optPBE-vdW run on orthorhombic AlIn3SbAs3 (space group Amm2, No. 38) finished: cell volume per atom = 30.0 A^3/atom
LDA run on B2 RuTi finished: D(E) averaged from about 0.2 eV below to about 0.2 eV above EF = 0.264 states/eV per atom, average electron speed at the Fermi level = 7.482 10⁵ m/s
HSE06 run on tetragonal Pd5Ti3 (space group P4/mmm, No. 123), ε_biax = -0.8% in the (110) plane finished: cell volume per atom = 15.1 A^3/atom
r²SCAN run on trigonal V4Hf2CN5 (space group P3m1, No. 156) finished: D(E) averaged from about 0.4 eV below to about 0.4 eV above EF = 0.611 states/eV per atom
r²SCAN run on rhombohedral Lu2C3N6 (space group R32, No. 155), ε_biax = +2.25% in the (10-10) plane finished: cell volume per atom = 15.3 A^3/atom [lab value: unstrained Lu2C3N6 (R32): volume = 15.16 Å³/atom (293 K, diffraction)]
PBEsol run on cubic InNi4Nd (space group F-43m, No. 216) finished: calculated energy gap = 0.00 eV
MGGAC run on tetragonal ZrHfGe2O8 (space group I-4m2, No. 119) finished: conduction-band effective mass = 0.56 m0
vdW-DF-cx run on monoclinic NiMg2N2 (space group C2/m, No. 12), ε_biax = +1.5% in the (001) plane (remark: doubtful: it relaxed to a cell whose proportions differ from the given one's by over 8%) finished: cell volume per atom = 12.2 A^3/atom